Compound, Space group, Functional, Volume [Å^3/atom], observed
lutetium monosilicide (LuSi), Pnma, r2SCAN meta-GGA, 20, -
LiGdMgN2, P3m1, r2SCAN meta-GGA, 12, -
Cu₄Mg₄NiO₉, C2/m, HSE06 hybrid DFT, 10, -
In₇AlAs₈, P3m1, r2SCAN+rVV10, 27, -
Ba₃Mg₂Cu₂P₄, P3̄m1, HSE06 hybrid DFT, 24, -
CsLi₂TlTiO₄, Pbam, r2SCAN+rVV10, 15, -
Na₂SrPbSnTeSe₃, R3m, r2SCAN+rVV10, 29, -
MnW₃O₁₂, P1̄, r2SCAN+U, 13, -
Pd₈B, Fm3̄m, r2SCAN meta-GGA, 14, -
tri-alpha-PbO2-type zinc tantalate, -, r2SCAN meta-GGA, 11, volume = 11.32 Å³/atom (diffraction)
K₃Al₃Sb₄, Pnna, r2SCAN meta-GGA, 34, -
Ta₅NbIr₄Pt₂Al₄Sb₂, C222, r2SCAN meta-GGA, 19, -
MgAl2O4, R3m, r2SCAN meta-GGA, 9, MgAl2O4 (Fd-3m): volume = 9.42 Å³/atom (diffraction)
Hf₁₈C₁₂Te₅, P3̄1m, r2SCAN meta-GGA, 16, -
Zr₁₂Sn₂RuO₂₈(AsO₄), I4̄2m, r2SCAN meta-GGA, 11, -
Ti₅Ge₄, P4₁2₁2, r2SCAN meta-GGA, 16, -